Computed values

Ge₃C (space group R3m), (112̄0) facet, 5.5 Å film
functional: PET-OMat-S (machine-learned potential)
surface energy per unit area: 0.63 J m⁻²

monoclinic CoGe (space group C2/m)
functional: DFT (PBEsol)
mean atomic volume: 12.8 Å^3/atom

BaSrZr₂O₆ (space group I4̄2m), (100) facet, 11.8 Å film
functional: rigid-ion Morse (force field)
surface energy per unit area: 1.95 J m⁻²

NbIrSi (space group Pnma)
functional: DFT (PBEsol)
unit-cell parameter a: 6.391 Å
lattice constant b: 3.778 Å
c lattice constant: 7.260 Å
density: 11.87 g/cc
mean nearest-neighbour (NN) spacing: 2.483 Å
shortest interatomic distance d_min: 2.392 Å
expt.: a = 6.413, b = 3.795, c = 7.277 Å (diffraction, on the paper's own axes)

In₂GaSc₃N₆ (space group P31m)
functional: PET-OMAD-S (machine-learned potential)
mean atomic volume: 14.0 Å^3/atom

Sb4Te5S, sheet
functional: DFT (PBE)
remark: doubtful
hole effective mass (harmonic mean over directions): 0.594 m₀

NaLiGe₄N₆ (space group Cm)
functional: PBEsol0
calculated band gap: 4.70 eV

Au₇Cu (space group C2/m)
functional: DFT (PBE)
density of states within about 0.4 eV of the Fermi energy: 0.281 states/eV per atom